## GaInSe2 (R-3m)
vdW-DF-C09 results
lowest q = 0 optical phonon frequency ν_opt (minus sign if imaginary): 77.19 1/cm

## AgIr2ScB2 (Cmmm)
r²SCAN results
mass density: 11.28 g/cm³
average nearest-neighbour interatomic distance: 2.318 angstrom
a-axis length: 5.391 angstrom
lattice constant b: 9.248 angstrom
lattice constant c: 3.301 angstrom
mean Ag-site bond distance (CN = 4): 2.530 angstrom

## AlCd4Ir4B (C2/m)
PET-OMAD-S (machine-learned potential) results
Hill-averaged shear modulus GH: 54.27 GPa
E_VRH: 145.8 GPa
Poisson's ratio (Voigt–Reuss–Hill average): 0.343
longitudinal sound speed in the polycrystalline material: 4.213 km/s
aggregate shear-wave velocity VS: 2.058 km/s
θD from elastic constants: 271.5 K

## TaHf3O (Pm-3m)
HSE results
remark: without LO-TO splitting
highest optical phonon frequency at Γ: 479 1/cm

## AlHfSc2C (P4/mmm)
r2SCAN+SOC results
enthalpy of formation: -0.70 eV/atom

## In3AuBa2 (Cm), +3% (001) biaxial strain, out-of-plane dimension fixed
CHGNet 0.3.0 (machine-learned potential) results
remark: without LO-TO splitting
highest optical phonon frequency at Γ: 65 1/cm

## Ga5N2AsSb2 (Cm)
GGA-PBEsol results
V/N: 19.2 A^3/atom

## Sr2PdTeO6 (C2/m)
LC-ωPBE+SOC results
calculated Eg: 8.91 eV

## Hf6TeSe3 (Amm2), +0.5% biaxial strain in the (001) plane
rVV10 results
remark: without LO-TO splitting
highest optical phonon frequency at Γ: 192 1/cm

## SeO2 (Pmc21), +3% uniaxial strain along [010]
HSE06+D3 results
longest O–neighbour distance in the first coordination sphere: 1.793 angstrom

## Pb2Rh (Fm-3m)
GGA-PBEsol results
V/N: 23.6 A^3/atom
experiment: Pb2Rh (I4/mcm): volume 21.64 Å³/atom (diffraction)

## Rh2Ir (I4/mmm)
TM results
near-Fermi-level density of states (DOS, window half-width ≈ 0.2 eV): 1.133 states/eV per atom
mean Fermi speed: 5.472 10⁵ m/s

## PdZn4Sr (P-6m2)
vdW-DF2 results
enthalpy of formation: -0.41 eV/atom

## SnGe7C4 (P3m1), -0.5% [11-20] uniaxial strain
GGA-PBEsol results
near-Fermi-level density of states (DOS, window half-width ≈ 0.4 eV): 0.172 states/eV per atom
strain-induced change in total energy: 0.238 meV atom⁻¹
longitudinal stress in uniaxial tension (+) or compression (−): -0.905 GPa

## AsTeBr (P63mc)
rev-vdW-DF2 results
hole effective mass mh* harmonically averaged over directions: 0.584 m₀
Hill-averaged shear modulus GH: 16.70 GPa
E_VRH: 41.61 GPa
stiffness matrix element C11: 66.08 GPa
stiffness matrix element C12: 21.13 GPa

## YCaNO (P4/mmm)
GGA-PBEsol results
calculated Eg: 0.61 eV

## CaCdPH (P63mc)
r²SCAN results
hole effective mass mh* harmonically averaged over directions: 0.650 m₀

## HfSn2 (I4/mmm), on the lattice of NbSn2
HISS results
near-Fermi-level density of states (DOS, window half-width ≈ 0.2 eV): 0.660 states/eV per atom
mean Fermi speed: 6.667 10⁵ m/s

## Ga3PAsSb (Cm)
PET-OMat-S (machine-learned potential) results
Hill-averaged shear modulus GH: 37.78 GPa
E_VRH: 92.96 GPa
Poisson's ratio (Voigt–Reuss–Hill average): 0.230
estimated Vickers hardness (empirical correlation): 5.705 GPa
longitudinal sound speed in the polycrystalline material: 4.690 km/s
aggregate shear-wave velocity VS: 2.776 km/s

## In2GaBBi2Sb2 (Pmm2)
HISS results
near-Fermi-level density of states (DOS, window half-width ≈ 0.2 eV): 0.028 states/eV per atom

## Al3AsSb2 (Imm2), pressurized to 4.5 GPa
r²SCAN results
lowest q = 0 optical phonon frequency ν_opt (minus sign if imaginary): 64.90 1/cm
mean κ_lat (T = 300 K): 41.71 W/mK
mean κ_lat of the monoisotopic crystal at T = 300 K: 42.60 W/mK

## Pb5Au2O8 (I4/mmm), on the lattice of Ba5Au2O8
HSE12s results
calculated Eg: 1.05 eV

## antimony sesquioxide (P21/c), (010) plane strained biaxially by -1.2%
PET-OMat-S+D3(BJ) (machine-learned potential) results
remark: without LO-TO splitting
highest optical phonon frequency at Γ: 608 1/cm
experiment: unstrained Sb2O3 (Pccn): highest zone-centre phonon 683.3 cm⁻¹ (powder, Raman)

## Hf4SnO9 (C2)
GGA-PBEsol results
remark: without LO-TO splitting
highest optical phonon frequency at Γ: 841 1/cm